DFT results

- Li3AuO3 (space group P4_2/mnm): DFT-r2SCAN magnetic moment 0.0 μ_B/atom
- YAl3N4 (space group Cm): DFT-r2SCAN lattice contribution to the thermal conductivity at room temperature, maximized over direction (Boltzmann equation, r2SCAN functional) 44.30 W/(m·K)
- Sc4GeTe3 (space group P2/c): DFT-r2SCAN shear modulus 41 GPa, elastic modulus 102 GPa
- Ca2BN (space group P2_1/c), temperature: 300: Boltzmann equation in the hybrid HSE06 (remark: without scattering by electrons; metallic, and in good metals electrons carry most of the heat; the lattice part leaves out scattering by electrons, so may be too high) average lattice thermal conductivity at room temperature (HSE06) 5.9 W/(m·K), lattice thermal conductivity along the least conductive direction at room temperature (BTE, HSE06) 4.11 W/(m·K), κL anisotropy (max/min) at room temperature from the HSE06 phonon BTE 2.17
- MgMn6O12 (space group Cc): DFT-r2SCAN crystal density 4.69 g/cm³, formation energy with respect to competing phases 21 meV/atom, cohesive energy 5.03 eV atom⁻¹
- HgSnS3 (space group C222_1): DFT-r2SCAN magnetic moment 0.0 μ_B/atom
- Na2CuF4 (space group P21/c): r2SCAN+U mean atomic volume 12 Å3/atom [measured: volume 12.26 Å³/atom (diffraction)]
- SrBi2 (space group P2_1/m): r2SCAN+rVV10 crystal density 8.28 g/cm³, formation energy with respect to competing phases -13 meV/atom, cohesive energy 3.07 eV atom⁻¹, density of states at the Fermi energy 0.23 per eV per atom
- ScO (space group Pmmn): linear response in r2SCAN r2SCAN electron-phonon coupling constant λ including any spin-orbit correction 0.21
- NiTaO3 (space group P-1): r2SCAN+U MFP above which phonons contribute half of κL at room temperature from the Boltzmann transport equation with r²SCAN+U 68.3 nm, r2SCAN+U BTE 4ph share of heat-carrying phonon scattering at room temperature 4.6 %
- InSbSe (space group P21/m): r2SCAN+rVV10 formation enthalpy -0.4 eV atom⁻¹
- BiInSe3 (space group P2_1/m): r2SCAN+rVV10 mean atomic volume 28 Å3/atom
- CuN3 (space group I41/amd): HSE06+D3 mean atomic volume 13 Å3/atom
- DyMn2O6 (space group P-31m): DFT-r2SCAN formation enthalpy -2.4 eV atom⁻¹
- Ba2MnZn2As2O2 (space group I4/mmm): Meep, on r2SCAN extinction ratio of the wire grid at 193 nm 16.1 dB, TM transmittance of the wire-grid polarizer at 193 nm 28 %
- cubic PbTiO3 (space group Pm-3m): DFT-r2SCAN mean atomic volume 12 Å3/atom [measured: PbTiO3 (P4mm): volume 12.68 Å³/atom (298 K, diffraction)]
- Th6Cd23 (space group Fm-3m), (110) surface: DFT-r2SCAN γ_surf 0.9 J/m2
- AcPtAl3 (space group I4mm): the Boltzmann equation for a metal (r2SCAN, scaled by Ziman's formula, with PBEsol's spin-orbit correction) ρph(77 K) from Ziman's formula (r2SCAN, with any SOC correction) 4.17 μΩ cm
- Y2AlTe (space group Cmcm), (010) surface: DFT-r2SCAN work function φ 3.6 eV
- Y4O (space group C2/c): DFT-r2SCAN formation enthalpy -1.2 eV atom⁻¹
- Pd2PtCu (space group Cmmm): DFT-r2SCAN formation enthalpy -0.1 eV atom⁻¹
- Sc2TiO5 (space group Cmc21): G0W0 from r2SCAN, with spin-orbit coupling where it matters, averaged at 300 K, over all directions average electron effective mass (G0W0) 3.37 mₑ
- BiMn2O6 (space group P-31m): DFT-r2SCAN crystal density 6.89 g/cm³, formation energy with respect to competing phases -7 meV/atom, cohesive energy 4.60 eV atom⁻¹, density of states at the Fermi energy 0.10 per eV per atom
- CuZn2AlTe4 (space group I-42m): r2SCAN, of the electrons alone, at long wavelengths optical anisotropy Δn 0.005, RI 2.868
- Sr2CuGaO3S (space group P4/nmm): DFT-HSE06 computed Eg 2.1 eV [measured: band gap 2.43 eV (powder, diffuse reflectance)]
- MnFe4Ga(011) surface (space group P-1): DFT-r2SCAN γ_surf 2.2 J/m2
- YCu2P2(10-13) surface (space group P-3m1): DFT-r2SCAN work function φ 4.8 eV
- Ni3Se8 (space group R-3): DFT-r2SCAN (remark: the magnetic order is undecided) magnetic moment 0.1 μ_B/atom
- Ti3VO8 (space group C222): r2SCAN+U computed direct gap Eg^dir 1.33 eV
- MnCo5Ga2 (space group P4/mmm): DFT-r2SCAN mean atomic volume 12 Å3/atom
- BaIn2Ge2(0001) surface (space group P-3m1): r2SCAN+rVV10 γ_surf 0.7 J/m2
- δ1-LiZnPO4, start: r²SCAN: G0W0 from r2SCAN min. Eg^dir (G0W0, r2SCAN start) 7.80 eV, lowest direct bandgap relative to the fundamental bandgap (one-shot GW from r2SCAN) 0.00 eV